First-principles data

According to PBEsol, Ba3Tb2P4S16 (Pbcn) has a formation energy of -1.23 eV per atom.
At the r²SCANh level, cubic zirconium(IV) nitride shows a formation energy of -1.77 eV per atom.
At the r²SCAN-L level, intermetallic Pd2Al (Pnma) shows a formation energy of -0.78 eV per atom.
According to BEEF-vdW, marcasite-type iron diselenide has a formation energy of -0.26 eV per atom. In the lab, FeSe2 (Pnnm) shows a formation enthalpy of -108.7 kJ/mol (powder, 298.15 K, assessed thermochemical data).